Computed values

PbSnP2 [R3m] was studied in PBE0, where its calculated band gap equals 1.5 eV.
Ga₂AlP₃ [P3m1] ((0001) plane strained biaxially by +1%) was studied in DFT (PBEsol), where its calculated band gap equals 1.4 eV.
α-quartz GeO₂ was studied in DFT-LDA, where its calculated band gap equals 3.1 eV. In experiments on it, the band gap is 6.6 eV (hexagonal, quartz type).
CaSi [P6₃/mmc] was studied in revPBE, where its calculated band gap equals 0.0 eV.
HgSb3 [I4/mmm] (on the lattice of HgBi3) was studied in DFT (r2SCAN), where its calculated band gap equals 0.0 eV.
TiTaC₂ [R3̄m] was studied in optB88-vdW, where its calculated band gap equals 0.0 eV.
LaNbO₄ [P4̄m2] was studied in WC, where its calculated band gap equals 1.4 eV. As measured, LaNbO4 (C2/c) has an optical gap of 4.35 eV (from a fit that allows for excitons, at an unstated temperature, by diffuse reflectance, on a powder).
Within DFT (PBEsol), TaNbMo₂P₄ [P3m1] (sheared by +5.4% between the [11̄00] and [0001] axes) is found to have a calculated band gap of 0.0 eV.
Ba2ZrTiO6 [P4/mmm] (-1.5% biaxial strain in the (001) plane) was studied in DFT (PBE), where its calculated band gap equals 1.8 eV. In the lab, unstrained Ba2ZrTiO6 (alloy, Pm-3m) shows a band gap of 3.3 eV (diffuse reflectance).
Within DFT (PBEsol), Ta₂W₃NbC₆ [Cm] is found to have a calculated band gap of 0.0 eV.
SnCl2 [P-3m1] was studied in r2SCAN0, where its calculated band gap equals 3.7 eV. When SnCl2 (Pnma) is measured, the band gap is 3.9 eV.
Within DFT-LDA, Li2TaOsO6 [R3] (-1.2% biaxial strain in the (0001) plane) is found to have a calculated band gap of 0.0 eV.